Computed values

| Crystal | Symmetry | System | measured | Method | Remark | Result |
|---|---|---|---|---|---|---|
| Mo1 O6 W1 | Pm, monoclinic | +1% equibiaxial strain in (001) | - | LDA | doubtful | mean electron effective mass 0.81 m_e |
| C3 Ge2 Pb1 | P3m1, trigonal | - | - | PBEsol | doubtful | static dielectric constant 14.7 |
| Al2 As2 Ga1 In1 Sb2 | Pm, monoclinic | - | - | SevenNet-l3i5 (machine-learned potential) | - | bulk modulus 52 GPa |
| Hf1 Si4 Ta1 | P2/c, monoclinic | - | - | PBEsol | - | mean distance from the Ta site to its 10 nearest neighbours 2.733 Å |
| Co1 Ge2 K2 O6 | C222_1, orthorhombic | - | - | PBE+U | - | formation energy -2.03 eV/atom |
| Al | Fm-3m, cubic | - | a = 4.05 Å, density 2.7 g/cm³ (cubic, 293 K) | PBEsol | - | lattice constant a 4.015 Å; density 2.769 g/cm³; mean distance to the nearest neighbour 2.839 Å; shortest distance from Al to another atom 2.839 Å |
| Pt2GeSi | Pmc21 | +1.6% uniaxial strain along [100] | - | PBEsol | - | longest distance from Pt to its first shell of neighbours 2.944 Å; mean transverse strain -0.604 % |
| Ge2Si | C2/m | at 4 GPa | - | LDA | without LO-TO splitting | highest zone-center phonon frequency 497 cm-1 |
| hexagonal LaBr3 | - | +2.4% equibiaxial strain in (0001) | unstrained LaBr3 (P63/m): band gap 5.9 eV | HSE06 | - | calculated band gap 4.44 eV |
| Hf2 Se5 Te3 Zr2 | Pm, monoclinic | +1.2% equibiaxial strain in (100) | - | PBE+D3(BJ) | - | lattice constant a 9.048 Å; lattice constant b 3.813 Å; lattice constant c 9.214 Å; density 6.884 g/cm³; mean distance to the nearest neighbour 2.720 Å; shortest distance from Zr to its first shell of neighbours 2.668 Å |
| α-Hg3S2Cl2 | - | - | volume 25.60 Å³/atom (diffraction) | r2SCAN | - | volume 26.5 Å³/atom |
| Al2 As3 In1 | P3m1, trigonal | in the unit cell of InAl2Sb3 | - | HSE06 | - | calculated band gap 0.00 eV |
| Ge1 Si1 | R3m, rhombohedral | +1% equibiaxial strain in (0001) | - | GFN1-xTB (tight binding) | - | volume 23.4 Å³/atom |
| Ga2B3N3P2 | Cm | - | - | PBE0@PBE | - | calculated smallest direct gap 3.486 eV |
| Ge1 O4 Ti1 | Cmmm, orthorhombic | - | - | PBE | - | volume 10.2 Å³/atom |
| B2 C6 Cs1 | Amm2, orthorhombic | +1.6% [010] uniaxial strain | - | PBE | - | lattice constant a 6.104 Å; lattice constant b 5.182 Å; lattice constant c 9.006 Å; density 2.642 g/cm³; mean distance to the nearest neighbour 1.667 Å; shortest distance from C to its first shell of neighbours 1.421 Å |